high cristobalite (O2Si), (111) surface
functional: r2SCAN
ionization potential (IP): 7.85 eV
experiment: O2Si (amorphous): ionisation energy 9.4 eV

Fm-3m KCl(110) on R-3m CuInO2(01-12)
functional: r2SCAN+rVV10
work of separation: 0.769 J/m²
minimum distance across the interface d_min: 2.59 angstrom
interface dipole Δ: -1.48 eV

L10 CoNi (space group P4/mmm)
functional: r2SCAN
total magnetic moment per atom: 1.29 μ_B/atom
experiment: CoNi (alloy, Fm-3m): saturation moment per atom 1.235 μB (magnetic induction)

cubic LiCl (100) grown on monoclinic AlGa3N4 (010) [wurtzite (11-20)]
functional: r2SCAN+rVV10
work of separation: 0.638 J/m²
minimum distance across the interface d_min: 1.93 angstrom
interface dipole Δ: -0.465 eV

cubic YB12 (110) grown on cubic MgS (100), coincidence cell 2
functional: r2SCAN+rVV10
minimum distance across the interface d_min: 1.97 angstrom
interface dipole Δ: -0.131 eV

cubic PrCd (100) grown on hexagonal AlN (10-10), coincidence cell 4
functional: r2SCAN+rVV10
remark: this method failed a lab check: work of separation
work of separation: 2.08 J/m²

rhombohedral NaErS2 (10-14) grown on cubic SiGe (110)
functional: r2SCAN+rVV10
work of separation: 0.706 J/m²
minimum distance across the interface d_min: 2.32 angstrom
interface dipole Δ: -1.83 eV

hexagonal Ru (10-11) grown on cubic LiCl (100)
functional: r2SCAN+rVV10
minimum distance across the interface d_min: 2.67 angstrom
interface dipole Δ: 1.25 eV

rhombohedral Al2O3 (0001) grown on rhombohedral AlF3 (0001), coincidence cell 2
functional: r2SCAN+rVV10
work of separation: 2.28 J/m²
minimum distance across the interface d_min: 1.83 angstrom
interface dipole Δ: -2.38 eV

orthorhombic CaSnO3 (010) grown on cubic Co3O4 (100)
functional: r2SCAN+rVV10
work of separation: 2.65 J/m²
minimum distance across the interface d_min: 1.78 angstrom
interface dipole Δ: -0.964 eV

Ni4SiZn2 (space group No. 123)
functional: r2SCAN
shear elastic modulus: 74 GPa
tensile modulus: 194 GPa

cubic Pd (111) grown on tetragonal ZrO2 (101)
functional: r2SCAN+rVV10
minimum distance across the interface d_min: 2.08 angstrom
interface dipole Δ: 0.277 eV